Calculated properties

With MACE-MPA-0 (machine-learned potential), we obtain for In6O (R-3m) a volume of 32.7 Å³/atom.
With PBEsol, we obtain for Sc₄CoAg₃ (P4/mmm) (ε_[001] = +1.2%, uniaxial) a calculated band gap of 0.00 eV.
With r²SCAN+rVV10, we obtain for Si₃N (Cmmm) (at p = 4.5 GPa) a density of 1.809 g/cm³, a mean distance to the nearest neighbour of 1.915 Å, a shortest distance from N to its first shell of neighbours of 1.122 Å, a longest distance from N to its first shell of neighbours of 1.122 Å and a change in volume of -31.31 %.
With r²SCAN, we obtain for cubic titanium trialuminide a reflectance at 589 nm of 49.07 %, a refractive index at 589 nm of 3.450, an extinction coefficient at 589 nm of 2.700, a refractive index at 193 nm of 1.080 and an extinction coefficient at 193 nm of 3.336.
Measurements on InP (F-43m) find a volume of 25.03 Å³/atom (diffraction). With r²SCAN, we obtain for wurtzite indium phosphide (P6₃mc) a volume of 25.7 Å³/atom.
With M06-HF, we obtain for PbCdF₄ (P4/mmm) (at p = 20 GPa) a calculated band gap of 11.78 eV.
With HSE06, we obtain for Ag2CdSiS2Se2 (C2) (+1.6% uniaxial strain along [010]) a calculated band gap of 1.72 eV.
With r²SCAN, we obtain for KTlCdSnSe₄ (I222) a transverse speed of sound in a polycrystal of 1.553 km/s and an elastic Debye temperature of 167.9 K.
Calculations on Cs₂NaNbOF₅ (I4mm) with r²SCAN yield a lattice constant a of 6.312 Å, a lattice constant c of 8.731 Å, a density of 4.704 g/cm³ and a mean distance to the nearest neighbour of 2.262 Å.
Experiment gives unstrained Mo3Si (Pm-3n) a volume of 14.58 Å³/atom (diffraction). Calculations on Cr3Si-type trimolybdenum silicide (ε_[001] = -3%, uniaxial) with PBEsol yield a volume of 14.1 Å³/atom.
With r²SCAN+D3(BJ), we obtain for ZrSn3S5Te3 (P3m1) (at 1 GPa) a volume of 25.4 Å³/atom.
In the lab, Ag3In (Pm-3m) shows a volume of 17.79 Å³/atom (diffraction). With r²SCAN, we obtain for Ag₃In (I4/mmm) a volume of 18.4 Å³/atom.
With rSCAN, we obtain for Cs2HgSnS4 (C2) a hole mass (harmonic mean over directions) of 2.434 m_e.
With PBEsol, we obtain for Y2Fe2In (Cmmm) (+0.8% biaxial strain in the (010) plane) a volume of 20.2 Å³/atom.
With HSE06, we obtain for Mn2IrO4 (Imma) (Imma order with 62% unlike pairs) (remark: not the ground state; doubtful: it includes the strain energy of another functional's geometry) a formation energy of -1.10 eV/atom.
Calculations on YScAu₂Cd₂ (P4/mmm) with PBEsol yield a density of states within about 0.2 eV of the Fermi level of 0.459 states/eV per atom.
With LDA, we obtain for SnTe₂ (tin ditelluride) (R-3m) a density of states within about 0.2 eV of the Fermi level of 0.550 states/eV per atom.
Calculations on TaNbW2Co8 (P3m1) with PBEsol yield a density of states within about 0.4 eV of the Fermi level of 1.474 states/eV per atom, a shear modulus (Hill average) of 131.6 GPa, a Young's modulus (Hill average) of 343.5 GPa, an elastic constant C11 of 507.6 GPa, an elastic constant C12 of 197.0 GPa and an elastic constant C13 of 180.2 GPa.
With HSE06, we obtain for ordered Ca₀.₅Ba₀.₅InCl₃ (R3) a calculated smallest direct gap of 4.662 eV.
With vdW-DF-cx, we obtain for Sc2ZrCo3 (P4/mmm) (remark: doubtful) a magnetic moment of 0.09 μB/atom.
With r²SCAN, we obtain for RhCo2Ir2Al5 (P4/mmm) a bulk modulus of 217 GPa.
With PET-OMat-S (machine-learned potential), we obtain for Pb4CuSe2Te3 (I4mm) a lowest optical phonon at the zone centre (negative if imaginary) of -78.26 cm⁻¹.
With PET-OMAD-S+D3(BJ) (machine-learned potential), we obtain for AgCuZnSiS₄ (I-4) a lowest optical phonon at the zone centre (negative if imaginary) of 59.81 cm⁻¹.
Calculations on LaPtGa₂ (Cmmm) with rMS-RPBEl yield a volume of 21.3 Å³/atom.